tetragonal Mg2Sc2Ni intermetallic (I4/mmm), +1% (001) biaxial strain
functional: OFR2
calculated E_gap: 0.00 eV

Ca2PdNiZn (Imm2), +3% biaxial strain in the (001) plane
functional: PBEsol
remark: without LO-TO splitting
maximum zone-center phonon frequency (no LO-TO splitting): 206 cm^-1

trigonal W2Mo2Se5Te3 (P3m1)
functional: revTPSS
hole eff. mass (directional harmonic avg.): 1.183 mₑ

tetragonal BaYAu2 intermetallic (P4/mmm)
functional: PBEsol
remark: without LO-TO splitting
maximum zone-center phonon frequency (no LO-TO splitting): 145 cm^-1

tetragonal Mg2SnGeAs4 (I-4)
functional: HSE06
volume: 26.1 Å3/atom

tetragonal strontium titanium antimonide SrTiSb (I4/mmm)
functional: LDA
density of states within about 0.2 eV of the Fermi energy: 1.190 states/eV per atom

monoclinic barium aluminum oxide BaAl2O4 (C2), under uniaxial strain of -3.6% in the [001] direction
functional: HSE06
calculated E_gap: 5.97 eV
observed: BaAl2O4 (P63): optical gap = 6.5 eV (roughly, at 10 K, by ultraviolet excitation spectroscopy, on a powder)

trigonal Ga5AlSb5As (P3m1)
functional: MS0
remark: doubtful: the gap is so narrow that the bands may be inverted
conduction-band effective mass: 0.05 mₑ

triclinic LiCuInAlTe2S2 (P1)
functional: PET-OMAD-S+D3(BJ) (machine-learned potential)
E_form: -0.63 eV/atom

chalcopyrite AgInSe2
functional: ωB97X
calculated E_gap: 4.78 eV
observed: band gap = 1.24 eV (chalcopyrite, direct)

trigonal MgPd3Co2 intermetallic (P-3m1)
functional: EAM (force field)
volume: 14.9 Å3/atom

monoclinic mercury gallium selenide HgGa2Se2 (C2/m)
functional: GW (G₀W₀@PBEsol)
calculated E_gap: 1.73 eV

hexagonal MgSrCu2 intermetallic (P6_3/mmc), lattice parameters set to MgLaCu2 values
functional: HISS
density of states within about 0.2 eV of the Fermi energy: 0.364 states/eV per atom

orthorhombic Y2Au2In intermetallic (Cmmm)
functional: PET-MAD-S 1.6 (machine-learned potential)
K_0: 77 GPa

CsRbV2N4 (F-43m), +1% uniaxial strain along [110]
functional: LDA
volume: 17.3 Å3/atom

rhombohedral ordered In0.8Al0.2N (R3m), [1-100] axis strained by -4.5%, remaining dimensions unchanged
functional: HSE06
calculated E_gap: 0.97 eV

InAl3P3Bi (P3m1), at 1.5 GPa
functional: PET-MAD-S 1.6 (machine-learned potential)
remark: without LO-TO splitting
maximum zone-center phonon frequency (no LO-TO splitting): 453 cm^-1

In2AlGaTe6 (P1)
functional: EV93
conduction-band effective mass: 0.37 mₑ

orthorhombic ZrNi5 intermetallic (Cmmm), under uniaxial strain of -0.8% in the [010] direction
functional: PBEsol
remark: without LO-TO splitting
maximum zone-center phonon frequency (no LO-TO splitting): 267 cm^-1

triclinic InGa3Al2P2As4 (P1)
functional: r²SCAN
calculated E_gap: 1.49 eV

monoclinic KRbTiF4Cl2 (Cm)
functional: PBEsol
E_form: -2.79 eV/atom

1T-PtTe2, +2.25% [1-100]/[11-20] shear strain
functional: LDA (VWN)
density of states within about 0.2 eV of the Fermi energy: 0.422 states/eV per atom
Fermi velocity averaged over the Fermi surface: 5.154 10⁵ m/s

GaAl2As2Sb (I-4m2), at 1.5 GPa
functional: r²SCAN
remark: without LO-TO splitting
maximum zone-center phonon frequency (no LO-TO splitting): 382 cm^-1

CGeSi6 (Cm)
functional: HSE06
E_form: 0.17 eV/atom